rock-salt BN was studied in GFN1-xTB (tight binding), where its average volume per atom equals 5.5 A^3/atom. Experiment gives BN (F-43m) a volume of 5.91 Å³/atom (diffraction).

K2RbSbCl6 (Fm-3m) was studied in PET-MAD-S 1.6 (machine-learned potential), where its average volume per atom equals 36.7 A^3/atom.

Within PBE, YLuO3 (P3m1) (+2% (11-20) biaxial strain) is found to have an average volume per atom of 13.5 A^3/atom.

Within MACE-MPA-0+D3(BJ) (machine-learned potential), ordered Sb2S1.5Te1.5 (C2/m) (+2% (001) biaxial strain) is found to have an average volume per atom of 29.3 A^3/atom.

VTiSi2 (Cmmm) was studied in LDA, where its average volume per atom equals 13.1 A^3/atom.

Within PBEsol, Li2Ga (Cmcm) (+0.5% (010) biaxial strain) is found to have an average volume per atom of 15.4 A^3/atom. When unstrained Li2Ga (Cmcm) is measured, the volume is 15.83 Å³/atom (diffraction).

Within LDA, Li2AuAgSn2 (P-6m2) (-2% (0001) biaxial strain) is found to have an average volume per atom of 17.8 A^3/atom.

Ba2TiPbO6 (Amm2) was studied in PBE, where its average volume per atom equals 15.1 A^3/atom.

BaSnTi2O6 (P4/mmm) was studied in PBEsol, where its average volume per atom equals 12.2 A^3/atom.

Within MACE-MPA-0 (machine-learned potential), Sc2InGaO6 (R3) (+1% biaxial strain in the (0001) plane) is found to have an average volume per atom of 11.9 A^3/atom.

HfMo2N3 (C2/m) (C2/m-type order, 50% pairs of dissimilar atoms) was studied in r2SCAN, where its average volume per atom equals 10.6 A^3/atom.

Within PBEsol, YSc2N3 (P-3m1) (+1% (0001) biaxial strain) is found to have an average volume per atom of 12.4 A^3/atom.

cubic Li3Bi (Fm-3m) was studied in r2SCAN, where its average volume per atom equals 19.0 A^3/atom.

Mg2SnGeO6 (Cm) (-1.5% (100) biaxial strain) was studied in rigid-ion Morse (force field), where its average volume per atom equals 11.7 A^3/atom.

Within PBEsol, Sr2TiNbO6 (P4/mmm) (-3% [100] uniaxial strain) is found to have an average volume per atom of 12.2 A^3/atom.

MoRu3 (Imm2) (+0.75% [001] uniaxial strain) was studied in PET-OMat-S (machine-learned potential), where its average volume per atom equals 14.3 A^3/atom.